First-principles data

Compound & Space group & Case & Method & Computed smallest direct gap [eV] & experiment \\
\hline
ordered Ga$_{0.25}$Al$_{0.75}$N & Cm & biaxial ε$_{∥}$ = +1%, (001) plane & PBE+D3 & 3.435 & Ga0.25Al0.75N (alloy, wurtzite, P63mc): band gap = 5.25 eV (film, 300 K, deep-UV photoluminescence) \\
o-hafnium oxide & Pca2$_{1}$ & uniaxially strained by -0.8% along [010] & HSE06@PBE & 6.570 & unstrained HfO2 (phase not stated): smallest direct gap = 5.9 eV \\
Pb2ZrTiO6 & Amm2 & - & DFT-PBE & 2.795 & - \\
SnSSe & P3m1 & - & GW (G₀W₀@PBE) & 1.486 & - \\